Calculated properties

Mg$_{2}$SeS (space group P$\bar{4}$m2), uniaxially strained by -3% along [100], zero transverse strain by mBEEF → effective mass of electrons 0.32 m_0
SO3 (space group P21/c), +1% uniaxial strain along [001] by r2SCAN+D3(BJ) → unit-cell parameter a 6.024 Å, b-axis lattice constant 4.037 Å, lattice parameter c 8.908 Å, ρ 2.612 g/cm3, avg. NN distance r$_{NN}$ 1.458 Å, shortest S nearest-neighbour distance 1.401 Å [lab value: SO3 (P21/c): a = 6.2, b = 4.06, c = 9.31 Å (X-ray diffraction, on the paper's own axes); unstrained SO3 (asbestos-like form, P21/c): density 2.42 g/cm³]
PbInTi$_{4}$N$_{2}$ (space group P$\bar{6}$m2), -2.4% (0001) biaxial strain by r2SCAN → relative change in the (0001) interplanar spacing 2.603 %
CoMn$_{2}$Cr (space group Fm$\bar{3}$m), +2.4% (110) biaxial strain by r2SCAN → mean atomic volume 13.3 Å^3/atom
Al$_{7}$Ni$_{3}$Pt$_{2}$Rh$_{2}$ (space group P4/mmm) by LDA (remark: doubtful: it includes the strain energy of another functional's geometry) → formation energy -0.88 eV atom⁻¹
barium metaniobate (space group Pmma) by r2SCAN → longest Ba bond length in the first coordination shell 2.864 Å
BaMn2F6 (space group P-31m), spins parallel by B3PW91 → magnetization M 1.11 μ_B/atom
Zn$_{2}$MgSe$_{3}$ (space group I$\bar{4}$m2) by HSE06@PBE → calculated band-gap energy 2.67 eV
PbZn3Se2Te2 (space group Pmm2) by WC → effective mass of electrons 0.25 m_0
PAs$_{3}$Te$_{6}$ (space group P2$_{1}$/m) by r2SCAN → mean atomic volume 31.2 Å^3/atom
calcium dioxide (space group I4$_{1}$/amd) by PBEsol → calculated band-gap energy 0.00 eV
NiCr$_{3}$ (space group Pm$\bar{3}$n) by PBEsol+DMFT → largest paramagnetic-state d-shell local moment at long times 0.325 μB, largest instantaneous d-shell magnetic moment 2.014 μB, quasiparticle mass enhancement 1/Z 1.419
Al16 Cu1 Rh1 Ru6 (space group C2/m), (001) in-plane biaxial strain of +1% by r2SCAN → unit-cell parameter a 10.00 Å, b-axis lattice constant 8.493 Å, lattice parameter c 8.840 Å, ρ 5.990 g/cm3, avg. NN distance r$_{NN}$ 2.574 Å, shortest Cu nearest-neighbour distance 2.569 Å
TiReSe$_{4}$ (space group Cmmm) by LDA → electronic density of states near the Fermi level (within about 0.2 eV) 0.893 states/eV per atom
CuPN2 (space group I-42d), +1.6% biaxial strain in the (100) plane, other dimensions held by vdW-DF-cx → ΔE vs. the undeformed cell 7.221 meV/atom, mean in-plane stress σ$_{∥}$ (positive = tensile) 7.236 GPa
Sn$_{2}$Li$_{2}$La$_{3}$ (space group Immm), -2.4% (001) biaxial strain by r2SCAN → mean atomic volume 29.0 Å^3/atom